compound & symmetry & system & functional & remark & result & experimental value \\
\hline
C12F8N4S2 & C2/m, No. 12 & - & HSE06+D3(BJ) & doubtful: it includes the strain energy of another functional's geometry & ΔE_f -0.29 eV/atom & - \\
cyclohexaselenium (selenium) & - & at a pressure of 1.5 GPa & HSE06+D3 & - & V/N 25.9 Å3/atom & Se (R-3) at ambient pressure: volume 27.51 Å³/atom (diffraction) \\
Y-Au-Sn-Al compound YAu2SnAl & P4/nmm, No. 129 & - & DFT-r2SCAN & doubtful: two programs disagree under PBEsol & refractive index at a wavelength of 193 nm 1.059 & - \\
Rb2AuRhF6 (rubidium gold rhodium fluoride) & Fm-3m, No. 225 & - & DFT-r2SCAN & - & V/N 16.7 Å3/atom & - \\
Ta8Te3 (tantalum telluride) & R-3m, No. 166 & - & vdW-DF-cx & doubtful: it includes the strain energy of another functional's geometry & ΔE_f 0.39 eV/atom & - \\
BaSrLaBiO6 & Cm, No. 8 & in the BaSrLaTaO6 lattice & DFT-r2SCAN & - & effective mass of electrons 0.49 m_e & - \\
W-Pt compound WPt7 & Fm-3m, No. 225 & - & DFT-HSE06 & - & computed band gap 0.00 eV & - \\
LaScAl2O6 & Imm2 & - & DFT-PBEsol & - & lowest optical phonon frequency at Γ (imaginary shown as negative) -124.0 cm-1; orientationally averaged electronic relative permittivity ε_r,∞ 4.622; orientationally averaged refractive index in the long-wavelength limit 2.150 & - \\
pyrite-type nickel fluoride & - & ferromagnetic alignment & OFR2 & - & computed band gap 1.84 eV & NiF2 (P42/mnm): band gap 9.0 eV \\
BaAgAsS4 & I-4 & - & SevenNet-0 (machine-learned potential) & - & ΔE_f -0.65 eV/atom & - \\
NaAg2YCl6 (sodium silver yttrium chloride) & R3, No. 146 & - & optB88-vdW & - & ΔE_f -1.68 eV/atom & - \\
RuGaH6 & R-3 & - & DFT-HSE06 & doubtful: it relaxed to a cell whose proportions differ from the given one's by over 8% & single-crystal elastic constant C44 27.27 GPa; largest local magnetic moment (spin contribution) 0.609 μB; Poisson's ratio from the Hill-averaged bulk and shear moduli 0.155; longitudinal wave velocity of the polycrystalline aggregate 4.114 km/s; polycrystalline transverse sound velocity 2.628 km/s; Debye temperature from elastic constants 424.8 K & - \\